Calculated properties

In the lab, SrRuO3 (Pnma) shows a volume of 12.08 Å³/atom (diffraction). the strontium ruthenium oxide SrRuO$_3$ (Imma) was studied in GGA-PBE, where its V/N equals 12 A^3/atom.
Hf$_2$Zr$_2$CN$_2$ (R3m) (ε$_{biax}$ = +1.5% in the (0001) plane) was studied in GGA-PBEsol, where its V/N equals 14 A^3/atom.
Experiment gives ScN (Fm-3m) a volume of 11.39 Å³/atom (diffraction). Within GGA-PBEsol, rock salt ScN is found to have a V/N of 11 A^3/atom.
Measurements on unstrained SiBr4 (P21/c) find a volume of 33.91 Å³/atom (147 K, diffraction). Within r²SCAN+D3(BJ), β-SiBr$_4$ (-1.5% axial strain in the [001] direction) is found to have a V/N of 33 A^3/atom.